Calculated properties

| Compound | Space group | Theory | Calculated bandgap [eV] | observed |
|---|---|---|---|---|
| Sr₃Al₃N₅ | P-1, no. 2 | HSE06 | 3.4 | - |
| MgCrP₂O₇ | C2, no. 5 | HSE06 | 4.2 | - |
| PbMg₂O₄ | Pbam, no. 55 | HSE06 | 2.7 | - |
| CoPdSn4 | P4/mmm | r²SCAN | 0.0 | - |
| Th₂O(PO₄)₂ | Cmce, no. 64 | HSE06 | 7.0 | - |
| HP-Bi₂O₃ | P31c, no. 159 | r²SCAN | 2.1 | Bi2O3 (cubic): band gap 2.9 eV (300 K, approximate) |
| HfGeO₄ | I4₁/amd, no. 141 | HSE06 | 6.3 | - |
| CsNaTiO₃ | Cmcm, no. 63 | HSE06 | 5.2 | - |
| Ba₃Ag₃In | Cmcm, no. 63 | r²SCAN | 0.0 | - |
| Ag₃BO₃ | R-3c, no. 167 | r²SCAN+rVV10 | 1.1 | - |
| calcite LuBO₃ | - | G0W0 with spin-orbit coupling | 7.9 | - |
| In3O4 | Fd-3m | r²SCAN | 0.0 | - |
| Mg₂BiN | Pnma, no. 62 | HSE06 | 0.0 | - |
| černýite (Cu₂CdSnS₄) | - | HSE06 | 1.1 | band gap 1.39 eV (tetragonal) |
| Bi₃O₂S₃ | C2/m, no. 12 | r²SCAN+rVV10 | 0.5 | - |
| Sr5Bi2Te2S6 | P-3m1 | HSE06 | 1.8 | - |
| MgBe₂Se₃ | Cc, no. 9 | r²SCAN+rVV10 | 3.1 | - |
| Cu₂SnSe₂S | Cc, no. 9 | HSE06 | 0.3 | - |
| MgSiO₃ post-perovskite | Cmcm, no. 63 | r²SCAN | 6.0 | MgSiO3 (enstatite, Pbca): band gap 8.8 eV (300 K, normal-incidence specular reflectance) |
| Nb2O4F | P21/c | r²SCANh | 1.7 | - |
| In3AlP4 | P-43m | HSE06 | 2.0 | In3AlP4 (alloy, P63mc): band gap 2.05 eV (nanostructure, 300 K, cathodoluminescence) |
| Al(IO₃)₃ | P6₃, no. 173 | HSE06 | 4.9 | - |
| ordered GeTe₀.₅S₀.₅ | P2₁/m, no. 11 | r²SCAN | 0.8 | - |
| rock-salt GaN | Fm-3m, no. 225 | HSE06 | 1.9 | GaN (adamantine): band gap 3.4 eV (300 K) |